Calculated properties

Dy₅Sb₃ in P6₃/mcm was studied in r2SCAN+rVV10 (remark: 4f levels left out), where its calculated fundamental gap including spin–orbit effects equals 0.00 eV. InIrO₄ in P2₁/c was studied in r2SCAN meta-GGA, where its calculated fundamental gap including spin–orbit effects equals 0.00 eV. Within r2SCAN+U, FeSb₂O₆ in P4₂/mnm is found to have a calculated fundamental gap including spin–orbit effects of 0.00 eV. Within r2SCAN meta-GGA, CuCrTeO₆ in P4₂nm is found to have a calculated fundamental gap including spin–orbit effects of 0.00 eV. Within r2SCAN meta-GGA, Sr₂Pd₃Sn₄Ge in P4̄m2 is found to have a calculated fundamental gap including spin–orbit effects of 0.00 eV. Within r2SCAN meta-GGA, ThAu₂Al₂ in P4/nmm is found to have a calculated fundamental gap including spin–orbit effects of 0.00 eV. Sr₂CoReO₆ in R3̄ was studied in r2SCAN+U, where its calculated fundamental gap including spin–orbit effects equals 0.00 eV. Within r2SCAN meta-GGA, Rh₃Bi₂S₂ in C2/m is found to have a calculated fundamental gap including spin–orbit effects of 0.00 eV. HfAuGa in P6̄m2 was studied in r2SCAN meta-GGA, where its calculated fundamental gap including spin–orbit effects equals 0.00 eV. SrAuBi₂ in Cmcm was studied in r2SCAN+rVV10, where its calculated fundamental gap including spin–orbit effects equals 0.00 eV. SrOs₂P₂ in I4/mmm was studied in r2SCAN meta-GGA, where its calculated fundamental gap including spin–orbit effects equals 0.00 eV. Within r2SCAN+rVV10, SrBi₃ in Pm3̄m is found to have a calculated fundamental gap including spin–orbit effects of 0.00 eV. Measurements on SrBi3 (Pm-3m) find a band gap of 0 eV (a metal, no gap). La5Pt2O12 in C2/m was studied in r2SCAN meta-GGA, where its calculated fundamental gap including spin–orbit effects equals 0.00 eV. double perovskite Ca2MnReO6 in P21/c was studied in r2SCAN+U, where its calculated fundamental gap including spin–orbit effects equals 0.00 eV. Ge₂SbSe₃ in P2₁/m was studied in r2SCAN+rVV10, where its calculated fundamental gap including spin–orbit effects equals 0.00 eV. In₃SbS₂ in Pmn2₁ was studied in r2SCAN+rVV10, where its calculated fundamental gap including spin–orbit effects equals 0.00 eV. Ge₂SbS₃ in P2₁/m was studied in r2SCAN+rVV10, where its calculated fundamental gap including spin–orbit effects equals 0.00 eV. As₈Te₉ in R3̄m was studied in r2SCAN+rVV10, where its calculated fundamental gap including spin–orbit effects equals 0.00 eV. Within r2SCAN meta-GGA, PbO₂ in Pnma is found to have a calculated fundamental gap including spin–orbit effects of 0.00 eV. In the lab, PbO2 (β, P42/mnm) shows an optical gap of 1.7 eV. Within r2SCAN meta-GGA, Bi₃O₃S in R3̄ is found to have a calculated fundamental gap including spin–orbit effects of 0.00 eV. EuOs₂P₂ in I4/mmm was studied in r2SCAN meta-GGA, where its calculated fundamental gap including spin–orbit effects equals 0.00 eV. Within r2SCAN meta-GGA, Li4Y3BiSe8 in R-3m is found to have a calculated fundamental gap including spin–orbit effects of 1.90 eV. BiSbTe in Pnma was studied in r2SCAN+rVV10, where its calculated fundamental gap including spin–orbit effects equals 0.00 eV. Within r2SCAN meta-GGA, Yb2MgSi2 in P4/mbm is found to have a calculated fundamental gap including spin–orbit effects of 0.00 eV. Within r2SCAN meta-GGA, AgCuHgSnS₄ in I4̄ is found to have a calculated fundamental gap including spin–orbit effects of 0.00 eV. Cu3Au-type TaIr₃ was studied in r2SCAN meta-GGA, where its calculated fundamental gap including spin–orbit effects equals 0.00 eV. Within r2SCAN+rVV10, InSbTe₂ in R3m is found to have a calculated fundamental gap including spin–orbit effects of 0.00 eV. LiTiTe₂ in P3̄m1 was studied in r2SCAN meta-GGA, where its calculated fundamental gap including spin–orbit effects equals 0.00 eV. MoPt in Pmma was studied in r2SCAN meta-GGA, where its calculated fundamental gap including spin–orbit effects equals 0.00 eV.